| compound | space group | system | functional | remark | result | measured |
|---|---|---|---|---|---|---|
| VBaO2S | P4/mmm | - | CHGNet 0.3.0 (machine-learned potential) | - | C44 21.51 GPa; Poisson's ratio (Hill) 0.287; polycrystalline longitudinal sound velocity 5.376 km/s; transverse wave speed cT in a polycrystalline solid 2.939 km/s; elastic Debye temperature θD 383.8 K | - |
| VTaN2 | P-6 | - | PET-OMAD-S (machine-learned potential) | - | C44 174.0 GPa; Poisson's ratio (Hill) 0.259; polycrystalline longitudinal sound velocity 6.841 km/s; transverse wave speed cT in a polycrystalline solid 3.902 km/s; elastic Debye temperature θD 596.5 K | - |
| CuPt-ordered GaInAs2 | - | - | r2SCAN | - | C44 31.86 GPa; Poisson's ratio (Hill) 0.263; calculated Vickers hardness (empirical relation) 5.313 GPa; polycrystalline longitudinal sound velocity 4.493 km/s; transverse wave speed cT in a polycrystalline solid 2.549 km/s; elastic Debye temperature θD 286.2 K | - |
| ZrSi | Fm-3m | on the lattice of ZrAs | LDA | - | C44 23.58 GPa | - |
| Al2NbRu3 | P4/mmm | - | MACE-MPA-0 (machine-learned potential) | - | C44 104.0 GPa; Poisson's ratio (Hill) 0.270; polycrystalline longitudinal sound velocity 6.588 km/s; transverse wave speed cT in a polycrystalline solid 3.697 km/s; elastic Debye temperature θD 501.9 K | - |
| face-centered cubic Au | - | - | PBEsol | - | C44 35.52 GPa; Poisson's ratio (Hill) 0.435; polycrystalline longitudinal sound velocity 3.290 km/s; transverse wave speed cT in a polycrystalline solid 1.116 km/s; elastic Debye temperature θD 147.0 K | C44 = 42 GPa (cubic, single crystal, 296.5 K), Poisson's ratio = 0.44 (293 K), longitudinal speed of sound = 3240 m/s (293 K, hard drawn), transverse speed of sound = 1.2 km/s (293 K, hard-drawn), Debye temperature = 165 K (compiled low-temperature limit) |
| Hg4Mg2S5Se | P3m1 | - | PET-OMat-S (machine-learned potential) | - | C44 14.55 GPa | - |
| wurtzite InAs | P63mc | - | PBE | doubtful | C44 19.92 GPa; Poisson's ratio (Hill) 0.294; calculated Vickers hardness (empirical relation) 3.490 GPa; polycrystalline longitudinal sound velocity 3.858 km/s; transverse wave speed cT in a polycrystalline solid 2.085 km/s; elastic Debye temperature θD 223.9 K | InAs (F-43m): Poisson's ratio = 0.282 (isotropic average of measured elastic constants), longitudinal speed of sound = 4.28 km/s, transverse speed of sound = 2.35 km/s; InAs (sphalerite, F-43m): Vickers hardness = 3.3 GPa, Debye temperature = 249 K (0 K) |
| GaIn2YO6 | R3 | - | SevenNet-0 (machine-learned potential) | - | C44 52.82 GPa; Poisson's ratio (Hill) 0.336; polycrystalline longitudinal sound velocity 5.879 km/s; transverse wave speed cT in a polycrystalline solid 2.924 km/s; elastic Debye temperature θD 417.8 K | - |
| Co6PtFe | P4/mmm | - | EAM (force field) | - | C44 99.40 GPa | - |
| Zn3Hg5SSe7 | R3m | - | PET-OMat-S (machine-learned potential) | - | C44 16.73 GPa | - |
| NbN | Fm-3m | - | PBE | - | C44 84.20 GPa; Poisson's ratio (Hill) 0.309; polycrystalline longitudinal sound velocity 7.710 km/s; transverse wave speed cT in a polycrystalline solid 4.051 km/s; elastic Debye temperature θD 610.4 K | C44 = 117 GPa (295 K, neutron scattering), Poisson's ratio = 0.26 (sound velocity), Debye temperature = 363 K (calorimetric, heat capacity); NbN (hexagonal epsilon-NbN, P63/mmc): longitudinal speed of sound = 8.77 km/s (ceramic, 300 K, ultrasonic interferometry), transverse speed of sound = 4.91 km/s (ceramic, 300 K, ultrasonic interferometry) |
| Zn2SSe | P4/mmm | - | PET-OMAD-S (machine-learned potential) | - | C44 41.42 GPa | - |
| Zn2CdMnO4 | P3m1 | - | PET-OMat-S (machine-learned potential) | - | C44 27.81 GPa; Poisson's ratio (Hill) 0.366; polycrystalline longitudinal sound velocity 5.297 km/s; transverse wave speed cT in a polycrystalline solid 2.436 km/s; elastic Debye temperature θD 339.3 K | - |
| TaC | P63mc | - | PET-OMat-S (machine-learned potential) | - | C44 57.83 GPa | - |
| MoHfLi2O4 | P-6m2 | - | SevenNet-l3i5 (machine-learned potential) | - | C44 13.39 GPa | - |
| Mn4Mg2S5Se | P3m1 | - | MACE-MPA-0 (machine-learned potential) | - | C44 15.06 GPa | - |
| CrCeBa2S6 | P4/mmm | - | PET-OMat-S (machine-learned potential) | - | C44 14.47 GPa | - |
| fcc Al | - | started as I4/mmm | revPBE+D3(BJ) | - | C44 51.98 GPa; energy relative to fcc -4.87 meV per atom | C44 = 28 GPa (single crystal, 300 K) |
| Zn5HgS3Se3 | P3m1 | - | Stillinger-Weber (force field) | - | C44 30.58 GPa; Poisson's ratio (Hill) 0.321; polycrystalline longitudinal sound velocity 4.678 km/s; transverse wave speed cT in a polycrystalline solid 2.404 km/s; elastic Debye temperature θD 285.0 K | - |
| Ti4S7Te | R3m | - | MACE-MPA-0 (machine-learned potential) | - | C44 24.85 GPa | - |
| Al8Ni4Y | I4/mmm | - | PET-OMat-S (machine-learned potential) | - | C44 66.00 GPa; Poisson's ratio (Hill) 0.223; polycrystalline longitudinal sound velocity 6.857 km/s; transverse wave speed cT in a polycrystalline solid 4.092 km/s; elastic Debye temperature θD 554.1 K | - |
| Ru4NbTaTi2 | P4/mmm | - | PBEsol | - | C44 88.19 GPa | - |
| PtTlCsCl3Br3 | R3m | - | PET-MAD-S 1.6 (machine-learned potential) | - | C44 4.68 GPa | - |